{"formula": "MgIn3Sn2", "sg": "Cmmm", "xc": "optB88-vdW", "computed energy band gap [eV]": 0.00}
{"formula": "tetragonal ScAlN2 (scandium aluminum nitride)", "sg": "P4/nmm, tetragonal", "case": "(0 0 1) facet, 8.4 Å film", "xc": "HSEsol", "computed energy band gap [eV]": 1.84}
{"formula": "monoclinic CdSe (cadmium selenide)", "sg": "C2, monoclinic", "experiment": "CdSe (P63mc): band gap = 1.7 eV (300 K)", "xc": "HSE06", "remark": "doubtful", "computed energy band gap [eV]": 0.91}
{"formula": "Hf2Se (hafnium selenide)", "case": "(0001) thin film, about 12 Å thick", "xc": "PBEsol", "computed energy band gap [eV]": 0.00}
{"formula": "orthorhombic CsKAgSb (cesium potassium silver antimonide)", "sg": "Ama2, orthorhombic", "case": "(1 1 0) facet, 5.1 Å film", "xc": "HISS", "computed energy band gap [eV]": 0.67}
{"formula": "(0 0 1) orthorhombic YTaN2O surface", "sg": "Pnma, orthorhombic", "case": "11.0 Å film", "experiment": "bulk YTaN2O (alloy, Pnma): band gap = 2.1 eV (diffuse reflectance)", "xc": "HSE06", "computed energy band gap [eV]": 2.94}
{"formula": "monoclinic YSc3Al2N6 (yttrium scandium aluminum nitride)", "sg": "Cm, monoclinic", "xc": "GW (G0W0 from r2SCAN)", "computed energy band gap [eV]": 1.37}
{"formula": "orthorhombic BeHg3TeS3", "sg": "Amm2, orthorhombic", "xc": "HSE06", "computed energy band gap [eV]": 0.86}
{"formula": "monoclinic AsP5", "sg": "Cm, monoclinic", "xc": "HSE06+D3", "computed energy band gap [eV]": 0.84}
{"formula": "CaSb", "sg": "R3m", "case": "(11-20) surface, 9.7 Å film", "xc": "HSE06", "computed energy band gap [eV]": 0.39}
{"formula": "Nb2MoNi", "sg": "P4/mmm", "xc": "HISS", "computed energy band gap [eV]": 0.00}
{"formula": "monoclinic Mg3Hg2STe4", "sg": "Cm, monoclinic", "xc": "r2SCAN", "remark": "doubtful: so small a gap may close between the k-points", "computed energy band gap [eV]": 0.05}
{"formula": "(1 0 0) tetragonal intermetallic Zr2InAl surface", "sg": "I-4m2, tetragonal", "case": "6.2 Å film", "xc": "r2SCAN", "computed energy band gap [eV]": 0.00}
{"formula": "La2RhSe", "sg": "R-3m", "case": "(11-20) surface, 8.2 Å film", "xc": "HSE06", "computed energy band gap [eV]": 0.00}
{"formula": "cubic SrPb3O4 (strontium lead oxide)", "sg": "Pm-3m, cubic", "xc": "HSE06", "computed energy band gap [eV]": 0.00}
{"formula": "(0 1 0) monoclinic Cu2HgGeS3Te surface", "sg": "Cm, monoclinic", "case": "11.9 Å film", "xc": "HISS+SOC", "computed energy band gap [eV]": 1.98}
{"formula": "monoclinic intermetallic Au4AgSn", "sg": "C2/m, monoclinic", "xc": "HISS", "computed energy band gap [eV]": 0.00}
{"formula": "CaBi2O4", "sg": "Fdd2", "case": "(010) surface, 6.0 Å film", "xc": "r2SCAN", "computed energy band gap [eV]": 2.90}
{"formula": "monoclinic Br2ICl", "sg": "C2/m, monoclinic", "xc": "r2SCAN+D3(BJ)", "computed energy band gap [eV]": 1.28}
{"formula": "monoclinic Au3InGaSb (gold indium gallium antimonide)", "sg": "P21/m, monoclinic", "xc": "PBEsol", "computed energy band gap [eV]": 0.00}
{"formula": "(1 1 1) cubic Fe surface", "sg": "Fm-3m, cubic", "case": "9.8 Å film", "experiment": "bulk Fe (Im-3m): band gap = 0 eV (a metal, no gap)", "xc": "HSE06", "computed energy band gap [eV]": 0.00}
{"formula": "TiTa2NbC4", "sg": "P4mm", "case": "(110) surface, 6.6 Å film", "xc": "HSEsol", "computed energy band gap [eV]": 0.00}
{"formula": "(1 0 0) orthorhombic NiSbAs surface", "sg": "Pmn21, orthorhombic", "case": "9.3 Å film", "xc": "HSE06", "computed energy band gap [eV]": 0.00}
{"formula": "β-InSe", "experiment": "band gap = 1.34 eV (as the energy of the lowest free exciton, at 17 K, by optical absorption, on a single crystal)", "xc": "HSE06@PBE", "computed energy band gap [eV]": 1.07}